Computed values

trigonal ordered Cd0.25Zn0.75S0.75Se0.25 [P3m1] was studied in PBEsol, where its volume equals 21.3 Å³ per atom.

orthorhombic titanium orthosilicate [Cmmm] was studied in WC (remark: without LO-TO splitting), where its highest zone-center phonon frequency equals 848 cm⁻¹.

Within PBE, PbCd2Te3 [Imm2] is found to have a calculated band gap of 1.26 eV.

Within PBEsol, tetragonal HfCrFe2 [P4/mmm] (uniaxial [001] strain of -3.6%, laterally clamped) is found to have a mean distance to the nearest neighbour of 2.441 Å, a shortest distance from Hf to its first shell of neighbours of 2.706 Å and a longest distance from Hf to its first shell of neighbours of 2.800 Å.

tetragonal strontium zirconium trioxide [P4mm] (at p = 9 GPa) was studied in GW (G₀W₀@PBE), where its calculated smallest direct gap equals 5.341 eV.

rhombohedral Hf2Zr2C3N [R3m] (uniaxial strain ∥ [0001]: +2%) was studied in LDA, where its volume equals 12.2 Å³ per atom.

A nanosheet of Zr2PtS3Se3 was studied in PBE, where its hole mass (harmonic mean over directions) equals 0.270 m_e.

Within PBEsol+D3(BJ), cubic LaAlO3 [Pm-3m] (+1.6% biaxial strain in the (001) plane) is found to have a calculated band gap of 3.13 eV. As measured, unstrained LaAlO3 (R-3c) has a band gap of 5.6 eV (single crystal, optical measurement).